Computed values

Task: estimate the r2SCAN+rVV10 result for Ru4PoTe7 [R3, No. 146].
Answer: calculated band gap 0.21 eV

Task: estimate the r2SCAN result for K2MgAu9 [P2/m].
Answer: calculated band gap 0.00 eV

Q: What does HSE06 give for TiSn27O42 [R3, No. 146]?
A: The calculated band gap is 2.96 eV.

Task: estimate the r2SCANh result for Ga32As8P23N [C222].
Answer: calculated band gap 1.90 eV

Q: What does HSE06 give for MnAl7Nb8O31F [Cm, No. 8]?
A: The calculated band gap is 2.15 eV.

Task: estimate the r2SCAN result for W2Co [P4_2/mnm, No. 136].
Answer: calculated band gap 0.00 eV

Task: estimate the HSE06 result for Th3N4 [I-43d, No. 220].
Answer: calculated band gap 2.71 eV
Experiment gives Th3N4 (R-3m) a band gap of 1.7 eV.

Q: What does r2SCAN give for Ag3TaTe3Se [R3m, No. 160]?
A: The calculated band gap is 1.43 eV.

Task: estimate the HSE06 result for Sr6Hf4Ti5O24 [Cm].
Answer: calculated band gap 3.60 eV

Q: What does r2SCAN+rVV10 give for Ra2Ba2O(O2)3 [Pmma, No. 51]?
A: The calculated band gap is 2.95 eV.

Q: What does HSE06 give for InWO4F [C2/c, No. 15]?
A: The calculated band gap is 5.53 eV.

Task: estimate the HSE06 result for GaAsO4 [Imma].
Answer: calculated band gap 4.69 eV